DFT results

At the r2SCAN level, CuFePtNi3 in P4mm, no. 99 shows a magnetic moment of 0.9 μB per atom.

According to PBEsol, Rb4RuO4 in C2/m, no. 12 has a magnetic moment of 0.2 μB per atom.

At the PBEsol+SOC level, VCo3Al2 in P4/mmm (on the lattice of ZrCo3Al2) shows a magnetic moment of 0.3 μB per atom.

According to SCAN, SrCuF4 in I4/mcm, no. 140 has a magnetic moment of 0.2 μB per atom.

According to LDA, CoMo3 in C2/m, no. 12 has a magnetic moment of 0.3 μB per atom.

At the HISS level, La2NiCuC in P4/mmm, no. 123 (with the lattice vectors of La2NiZnC) shows a magnetic moment of 0.1 μB per atom.

According to optB88-vdW+SOC, quaternary Heusler VFeCoSi (with the lattice vectors of VFeCoGa) has a magnetic moment of 0.5 μB per atom. In experiments on VFeCoSi (alloy, Fm-3m), the saturation moment per atom is 0.525 μB (film, 10 K, saturation magnetisation).

According to r2SCAN+rVV10, VS in Cm, no. 8 (with the lattice vectors of NbS) has a magnetic moment of 1.0 μB per atom.

At the HSE06 level, MnCoPtNi in Pmmm, no. 47 ((001) in-plane biaxial strain of +0.75%) shows a magnetic moment of 1.9 μB per atom.

According to r2SCAN+D3(BJ), OsHCl6 in C2/m, no. 12 (external pressure of 2 GPa) has a magnetic moment of 0.0 μB per atom.

According to r2SCAN, MnPtF6 in R-3, no. 148 (+3% strain along [11-20], no Poisson relaxation) has a magnetic moment of 0.0 μB per atom.

According to LDA, NiPt in R-3m, no. 166 (+2.25% biaxial strain parallel to (10-10), zero out-of-plane strain) has a magnetic moment of 0.5 μB per atom. Measurements on unstrained Ni0.5Pt0.5 (alloy, Fm-3m) find a saturation moment per atom of 0.22 μB (average moment per atom).